| compound | symmetry | system | method | remark | result | experiment |
|---|---|---|---|---|---|---|
| ZnSn$_2$BeTe$_4$ | C2/m | (001) plane strained biaxially by -2% | DFT-r2SCAN | - | density of states within about 0.2 eV of the Fermi level 0.259 states/eV per atom | - |
| CuMo | R$\bar{3}$m | - | DFT-PBEsol | - | density of states within about 0.2 eV of the Fermi level 0.724 states/eV per atom; mean Fermi velocity 5.840 10⁵ m/s; energy relative to the Pmma structure 107.2 meV/atom | - |
| Rh$_2$CrCa | P4/mmm | under 6 GPa pressure | OFR2 | - | density of states within about 0.2 eV of the Fermi level 0.632 states/eV per atom; mean Fermi velocity 3.799 10⁵ m/s; spin polarisation near the Fermi level 28.96 %; largest spin moment on one atom 2.119 μB | - |
| W$_2$B | I4/mcm | +3.6% [001]/[100] shear strain | rev-vdW-DF2 | - | density of states within about 0.2 eV of the Fermi level 0.560 states/eV per atom | - |
| PtCo$_5$TaTi | Pmm2 | - | MS-B86bl | - | density of states within about 0.2 eV of the Fermi level 0.604 states/eV per atom | - |
| Au$_3$Ta$_2$ | I4/mmm | +2% uniaxial deformation along [100], cell otherwise fixed | DFT-PBEsol | - | density of states within about 0.2 eV of the Fermi level 0.611 states/eV per atom; uniaxial stress, positive in tension 5.797 GPa | - |
| W3Pt2Ni | P4/mmm | - | HSE03 | - | density of states within about 0.2 eV of the Fermi level 0.533 states/eV per atom; shear modulus (Hill average) 159.3 GPa; Young's modulus (Hill average) 408.8 GPa; elastic constant C11 659.8 GPa; elastic constant C12 104.1 GPa; elastic constant C13 197.5 GPa | - |
| VInCaF$_6$ | P312 | +1% strain applied along the [0001] axis | DFT-PBEsol | - | density of states within about 0.2 eV of the Fermi level 0.906 states/eV per atom; spin polarisation near the Fermi level 100 %; largest spin moment on one atom 1.854 μB; energy relative to the unstrained cell -0.065 meV/atom; uniaxial stress, positive in tension 0.179 GPa | - |
| Nb$_2$CaKO$_6$ | Cmmm | - | DFT-PBEsol | - | density of states within about 0.2 eV of the Fermi level 0.175 states/eV per atom | - |
| SnCu$_5$Mg | P4/mmm | in the MgPt$_5$Sn lattice | DFT-r2SCAN | - | density of states within about 0.2 eV of the Fermi level 0.354 states/eV per atom | - |
| GaAu$_2$Zn | P6$_3$/mmc | under 7.5 GPa pressure | DFT-r2SCAN | - | density of states within about 0.2 eV of the Fermi level 0.175 states/eV per atom | - |
| Ru$_6$AgPt | P2/m | - | DFT-PBEsol | - | density of states within about 0.2 eV of the Fermi level 0.919 states/eV per atom; shear modulus (Hill average) 154.2 GPa; Young's modulus (Hill average) 392.5 GPa; Poisson's ratio (Hill average) 0.273; longitudinal speed of sound in a polycrystal 6.037 km/s; transverse speed of sound in a polycrystal 3.375 km/s | - |
| Ni$_2$Ge | P6$_3$/mmc | - | DFT-HSE06 | - | density of states within about 0.2 eV of the Fermi level 0.363 states/eV per atom | - |
| AlGa4NAs4 | R3m | - | WC | - | density of states within about 0.2 eV of the Fermi level 0.040 states/eV per atom | - |
| Ru$_2$LaGeSi | I4mm | - | DFT-r2SCAN | - | density of states within about 0.2 eV of the Fermi level 0.407 states/eV per atom | - |
| NiHfSi$_3$ | P2/m | - | HLE17 | - | density of states within about 0.2 eV of the Fermi level 0.181 states/eV per atom | - |
| TaSi$_3$C$_4$ | Amm2 | under 6 GPa pressure | SCAN | - | density of states within about 0.2 eV of the Fermi level 0.232 states/eV per atom | - |
| TiMo2TaSi4 | Pmm2 | +1.2% biaxial strain in the (100) plane | vdW-DF3-opt1 | doubtful | density of states within about 0.2 eV of the Fermi level 0.460 states/eV per atom | - |
| GaIn$_4$PSb$_4$ | R3m | - | vdW-DF-cx | - | density of states within about 0.2 eV of the Fermi level 0.094 states/eV per atom | - |
| Rb2Al2PbSn | P4mm | - | DFT-HSE06 | doubtful | density of states within about 0.2 eV of the Fermi level 0.129 states/eV per atom | - |
| B20 MnSi | - | under 15 GPa pressure | DFT-r2SCAN | - | density of states within about 0.2 eV of the Fermi level 0.381 states/eV per atom; spin polarisation near the Fermi level -85.57 %; largest spin moment on one atom 1.102 μB | MnSi (P213) at ambient pressure: ordered moment = 0.4 μB (for Mn, roughly, in the limit of 0 K) |
| SnGa$_4$Ca$_5$ | P4/mmm | - | DFT-HSE06 | - | density of states within about 0.2 eV of the Fermi level 0.342 states/eV per atom | - |
| Ru$_5$Ag$_4$ | I4/mmm | - | DFT (LDA) | - | density of states within about 0.2 eV of the Fermi level 0.880 states/eV per atom | - |
| Bi$_3$Se$_4$ | R$\bar{3}$m | under 2 GPa pressure | rev-vdW-DF2 | - | density of states within about 0.2 eV of the Fermi level 0.417 states/eV per atom | - |
| MoTiHfS$_6$ | R3 | - | mBEEF | - | density of states within about 0.2 eV of the Fermi level 0.319 states/eV per atom; spin polarisation near the Fermi level 99.73 %; largest spin moment on one atom 1.630 μB | - |
| Ag$_5$Ti$_2$ | I4/mmm | -1.5% strain applied along the [100] axis | DFT-r2SCAN | - | density of states within about 0.2 eV of the Fermi level 0.426 states/eV per atom; energy relative to the unstrained cell 1.256 meV/atom; uniaxial stress, positive in tension -1.557 GPa | - |
| SnInCu$_2$ | Pmc2$_1$ | - | DFT (LDA) | doubtful | density of states within about 0.2 eV of the Fermi level 0.347 states/eV per atom | - |
| Hf$_4$C$_3$O | Cmmm | - | DFT-r2SCAN | - | density of states within about 0.2 eV of the Fermi level 0.211 states/eV per atom; shear modulus (Hill average) 182.1 GPa; Young's modulus (Hill average) 438.9 GPa; Poisson's ratio (Hill average) 0.205; longitudinal speed of sound in a polycrystal 6.145 km/s; transverse speed of sound in a polycrystal 3.743 km/s | - |
| TiWPb$_2$O$_6$ | C2/m | - | DFT (LDA) | - | density of states within about 0.2 eV of the Fermi level 0.360 states/eV per atom | - |
| In$_2$CaSb | P4/mmm | in the CaIn$_2$Bi lattice | sX-LDA | - | density of states within about 0.2 eV of the Fermi level 0.416 states/eV per atom | - |
| Hf5MnRh4 | P4/mmm | - | HSE03 | doubtful | density of states within about 0.2 eV of the Fermi level 0.508 states/eV per atom | - |
| Al$_2$Cu$_4$Co | R$\bar{3}$m | - | HSEsol | - | density of states within about 0.2 eV of the Fermi level 0.240 states/eV per atom; spin polarisation near the Fermi level -6.03 %; largest spin moment on one atom 1.718 μB | - |